DFT results

Sc2FeCuCo4C2 (I4/mmm); SOGGA; shear sound speed (polycrystalline) 3.756 km s⁻¹; Debye temperature from elastic wave velocities 565.1 K
Sn<sub>2</sub>TiSe<sub>6</sub> (No. 148); PBEsol+DMFT; highest long-lived on-site d-electron moment in the paramagnetic (PM) phase 0.107 μ_B; instantaneous d-shell moment (maximum over sites) 1.433 μ_B; QP mass enhancement 1.058
Sr2CaSb2 (Cmc21); PET-OMat-S (machine-learned potential) (remark: without LO-TO splitting); highest optical phonon frequency at Γ 211 cm⁻¹
Na<sub>2</sub>Sb<sub>2</sub>STe<sub>2</sub>Se (No. 1); DD-RSH-CAM; calculated direct band gap 1.156 eV
In<sub>2</sub>AlMgSr<sub>2</sub> (No. 8); HSE; heat of formation -0.38 eV atom⁻¹
Cd<sub>2</sub>Ir (No. 225); GGA-PBEsol; average DOS within approximately ±0.2 eV of the Fermi level 0.424 states/eV per atom; mean Fermi velocity ⟨v<sub>F</sub>⟩ 6.082 10⁵ m/s; Hill-averaged shear modulus G<sub>H</sub> 24.64 GPa; Hill Young's modulus E<sub>H</sub> 68.70 GPa; elastic tensor component C<sub>11</sub> 141.1 GPa; elastic tensor component C<sub>12</sub> 91.80 GPa
Ag<sub>2</sub>Sc<sub>2</sub>Ba<sub>2</sub>S<sub>4</sub>TeSe (No. 38); r²SCAN; heat of formation -1.63 eV atom⁻¹
Zr<sub>3</sub>Zn (No. 194); HSE; heat of formation -0.05 eV atom⁻¹
Mo<sub>2</sub>CaO<sub>4</sub> (No. 141); BEEF-vdW; maximum local spin moment 1.961 μ_B
cubic AlNaCs<sub>2</sub>F<sub>6</sub>, (001) biaxial strain, ε = -2%; GGA-PBEsol; lowest Γ-point phonon frequency excluding acoustic modes (imaginary reported as negative) 80.40 cm⁻¹
AlInSe<sub>3</sub> (No. 155), constrained to the InAlS<sub>3</sub> lattice; DFT-LDA; calculated direct band gap 1.327 eV
CdSrOTe (No. 186); GGA-PBEsol (remark: without LO-TO splitting); highest optical phonon frequency at Γ 502 cm⁻¹
AlTl<sub>2</sub>AgF<sub>6</sub> (No. 225); r²SCAN; calculated energy band gap 3.52 eV
TiHfCN (No. 51); r²SCAN; density 9.448 g/cm^3; mean nearest-neighbor separation 2.186 angstrom; unit cell dimension a 5.256 angstrom; cell parameter along the b axis 3.144 angstrom; c-axis lattice parameter 5.369 angstrom; mean distance d<sub>avg</sub> of the 6 nearest atoms from the Ti site 2.231 angstrom
Cd<sub>6</sub>Se<sub>4</sub>TeS (No. 8), constrained to the Hg<sub>6</sub>Se<sub>4</sub>TeS lattice; vdW-DF2 (remark: doubtful: the gap is so narrow that the bands may be crossed or inverted); calculated energy band gap 0.06 eV
Al<sub>6</sub>CuAg (No. 225); GGA-PBEsol (remark: doubtful); average DOS within approximately ±0.2 eV of the Fermi level 0.412 states/eV per atom
zinc orthovanadate (No. 2), under 5 GPa pressure; MACE-MPA-0 (machine-learned potential); average volume per atom 12.2 Å³/atom
L12 Ni3Sn (Pm-3m), +1.5% biaxial strain in the (001) plane; r²SCAN; average DOS within approximately ±0.2 eV of the Fermi level 0.656 states/eV per atom; mean Fermi velocity ⟨v<sub>F</sub>⟩ 1.529 10⁵ m/s; strain-induced change in total energy 4.320 meV/atom; ⟨σ<sub>∥</sub>⟩ (tension positive) 3.626 GPa
HgCd<sub>2</sub>Se<sub>2</sub>Te (No. 8); HSE; calculated energy band gap 0.77 eV
AlSiP (No. 8); r2SCAN+D3(BJ); average volume per atom 20.3 Å³/atom
MnTiF6 (Fm-3m), +1% uniaxial strain along [111]; MS-B86bl; calculated energy band gap 1.95 eV
AlGa<sub>5</sub>As<sub>2</sub>Sb<sub>4</sub> (No. 156), constrained to the Ga<sub>5</sub>AlP<sub>2</sub>Sb<sub>4</sub> lattice; HSE; calculated direct band gap 0.344 eV
InTlS (No. 63); HISS; calculated energy band gap 0.00 eV
Pb4SSeTe2 (P3m1); r²SCAN; density 6.356 g/cm^3; mean nearest-neighbor separation 2.983 angstrom; unit cell dimension a 5.325 angstrom; c-axis lattice parameter 12.71 angstrom; mean distance d<sub>avg</sub> of the 4 nearest atoms from the Pb site 3.064 angstrom
Pd<sub>2</sub>HfLa (No. 123); r²SCAN (remark: doubtful); mean nearest-neighbor separation 2.920 angstrom; unit cell dimension a 3.361 angstrom; c-axis lattice parameter 7.502 angstrom; mean distance d<sub>avg</sub> of the 8 nearest atoms from the Hf site 2.795 angstrom
ZrPt2S2Se4 (P3m1); rVV10; lowest Γ-point phonon frequency excluding acoustic modes (imaginary reported as negative) 25.96 cm⁻¹
Ti<sub>2</sub>S (No. 194); TM; average volume per atom 15.8 Å³/atom; vs experiment: Ti2S (Pnnm): volume = 14.72 Å³/atom (diffraction)
InGaN2 (R3m), at 8 GPa; GGA-PBEsol; average volume per atom 12.8 Å³/atom
ScYCO (No. 186), constrained to the YAlCO lattice; r²SCAN; calculated direct band gap 1.922 eV
Rh<sub>6</sub>Li<sub>3</sub>SiGe<sub>2</sub> (No. 71); PET-MAD-S 1.6 (machine-learned potential); average volume per atom 12.3 Å³/atom
Mg6Zn3Cd (Cm); SCAN; calculated energy band gap 0.00 eV
Ag4IrCu (I422); BEEF-vdW; average DOS within approximately ±0.2 eV of the Fermi level 0.485 states/eV per atom; Drude ħω_p (rms average over x, y and z) 3.448 eV; in-plane Drude plasma frequency 3.367 eV; Drude plasma frequency for light polarized along c 3.604 eV; direction-averaged resistivity scaling figure of merit (ρ<sub>0λ</sub>) 21.02 10⁻¹⁶ Ω m²; product of resistivity and electron mean free path in the ab plane 21.59 10⁻¹⁶ Ω m²